Simulation summary

With WC, we obtain for Sc2In2AlN5 (space group R-3m) (remark: doubtful: it includes the strain energy of another functional's geometry) an E_form of -1.19 eV per atom.
Calculations on rhombohedral CsIrS2 (space group R-3m) with SevenNet-l3i5 (machine-learned potential) yield a bulk modulus of 77 GPa.
Calculations on Cd3HgZn2Se6 (space group Cm) with PBEsol yield an E_form of -0.52 eV per atom.
With LDA, we obtain for NbCo2Cu (space group Fm-3m) (-1.5% biaxial strain in the (001) plane) a calculated energy band gap of 0.00 eV.
With r²SCAN, we obtain for Fr3CsBr4Cl4 (space group Amm2) an E_form of -1.57 eV per atom.
Calculations on tetragonal CuAg8 (space group I4/mmm) with MACE-MPA-0 (machine-learned potential) yield a min. optical phonon freq. at Γ (imag. as negative) of 75.21 1/cm.
With r²SCAN, we obtain for BaTa2O6 (space group P4/mmm) an average volume per atom of 14.1 Å³/atom.
Calculations on tetragonal CuGaCl4 (space group I-4) (+1% (001) biaxial strain) with MACE-MPA-0 (machine-learned potential) (remark: doubtful: it relaxed to a cell whose proportions differ from the given one's by over 8%) yield an average volume per atom of 29.6 Å³/atom. In experiments on unstrained CuGaCl4 (P-42c), the volume is 24.90 Å³/atom (288 K, diffraction).
Calculations on orthorhombic Rb2CuAuC4 (space group Pmmm) (1.5 GPa) with evGW@r2SCAN yield a calculated minimum direct band gap of 3.503 eV.
With HSE06, we obtain for rhombohedral Ca2Co3Au (space group R-3m) a magnetic moment per atom of 0.72 Bohr magnetons per atom.
Calculations on orthorhombic Hg2Zn3S2Te3 (space group Imm2) with r²SCAN yield a unit-cell parameter a of 4.227 angstrom, a unit-cell parameter b of 4.265 angstrom, a cell length c of 30.22 angstrom, a ρ_calc of 6.366 g/cc and an average nearest-neighbor distance ⟨dNN⟩ of 2.556 angstrom.
Calculations on rhombohedral MgHg4S4Se (space group R3m) ((0001)-plane biaxial strain: +1.6%, cell clamped out of plane) with r2SCAN+D3(BJ) yield a calculated minimum direct band gap of 0.176 eV.